| Crystal | Space group | System | measured | Functional | Remark | Result |
|---|---|---|---|---|---|---|
| TaHfC2 | R3m | - | - | HSE12 | - | calculated electronic band gap 0.0 eV |
| Y2Ni2Ga | Immm | +1.5% biaxial strain in the (001) plane | - | optB86b-vdW | - | mean atomic volume 18 Å³/atom |
| MgBe3Se3Te | Pmm2 | - | - | r²SCAN | - | E_f -0.9 eV/atom |
| ordered Mg0.25Zn0.75S0.75Te0.25 | Pmn21 | - | - | GGA-PBEsol | - | polycrystalline transverse sound velocity 2.449 km/s; Debye temperature from elastic constants 291.5 K |
| ordered Mo0.75W0.25N2 | P-6m2 | - | - | HSE | - | hole conductivity effective mass (directional harmonic mean) 0.377 m_0; Hill shear modulus 243.1 GPa; Hill Young's modulus EH 601.2 GPa; elastic stiffness constant C11 607.3 GPa; elastic stiffness constant C12 199.8 GPa; elastic stiffness constant C13 207.0 GPa |
| L12 AgCu3 | - | on the lattice of PdCu3 | - | LAK | doubtful | mean Fermi velocity ⟨vF⟩ 9.579 10⁵ m/s |
| ditantalum silicide | I4/mcm | +3% biaxial strain in the (001) plane | - | HSE | - | mean atomic volume 17 Å³/atom |
| ZrPt2S5Se | P3m1 | on the lattice of TiPt2S5Se | - | TM | - | calculated electronic band gap 0.1 eV |
| Rh2AgZn3 | Cmmm | - | - | optB86b-vdW | - | mean atomic volume 14 Å³/atom |
| Ti2GaP | Cmcm | - | - | GGA-PBEsol | - | lowest zone-center optical phonon frequency (negative if imaginary) 79.61 cm⁻¹ |
| Ag2SnF6 | P-31m | - | - | PET-MAD-S 1.6 (machine-learned potential) | - | E_f -2.1 eV/atom |
| Y7InO12 | Pm | - | - | GGA-PBEsol | - | lowest zone-center optical phonon frequency (negative if imaginary) -59.93 cm⁻¹; one-third of the trace of the high-frequency dielectric tensor 4.989; direction-averaged n(0) 2.234 |
| BaPt2Zn2 | I4/mmm | - | - | HSE | - | density of states within about 0.2 eV of the Fermi energy 0.267 states/eV per atom; Hill shear modulus 27.21 GPa; Hill Young's modulus EH 73.65 GPa; elastic stiffness constant C11 113.5 GPa; elastic stiffness constant C12 54.99 GPa; elastic stiffness constant C13 76.05 GPa |
| Li2CsI3 | P-4m2 | at 4 GPa | - | PET-OMAD-S (machine-learned potential) | - | mean atomic volume 30 Å³/atom |
| TiNb2B4 | Immm | - | - | HSEsol | - | calculated electronic band gap 0.0 eV |
| β-Ge3N4 | P63/m | - | Ge3N4 (Fd-3m): refractive index = 2.4 (Brillouin scattering combined with laser ultrasonics) | GGA-PBEsol | - | lowest zone-center optical phonon frequency (negative if imaginary) 104.9 cm⁻¹; one-third of the trace of the high-frequency dielectric tensor 5.184; direction-averaged n(0) 2.277; birefringence (ne − no) 0.026 |
| LaZnSi | P63/mmc | - | - | GGA-PBEsol | without LO-TO splitting | maximum zone-center phonon frequency (no LO-TO splitting) 331 cm⁻¹ |
| ordered TiTa0.5Nb0.5Cu4 | C2/m | +1% biaxial strain in the (010) plane | - | r²SCAN | without LO-TO splitting | maximum zone-center phonon frequency (no LO-TO splitting) 308 cm⁻¹ |
| θ-Al2Cu | - | - | - | TM | - | density of states within about 0.2 eV of the Fermi energy 0.336 states/eV per atom |
| Nb3WS8 | R-3m | - | - | GFN1-xTB (tight binding) | - | largest normal-mode wavenumber at the simulation cell's Brillouin-zone center 379.6 cm⁻¹ |
| P2O2Se | I4/mmm | - | - | r²SCAN | - | density of states within about 0.2 eV of the Fermi energy 0.115 states/eV per atom |
| Sc2Se2Te | R3m | - | - | r²SCAN+rVV10 | - | electron band mass 0.51 m_0 |
| CGe13 | I-4m2 | - | - | r²SCAN | without LO-TO splitting | maximum zone-center phonon frequency (no LO-TO splitting) 471 cm⁻¹ |
| PtCdAg2 | P-6m2 | - | - | DFT-LDA | - | density of states within about 0.2 eV of the Fermi energy 0.359 states/eV per atom; mean Fermi velocity ⟨vF⟩ 8.835 10⁵ m/s |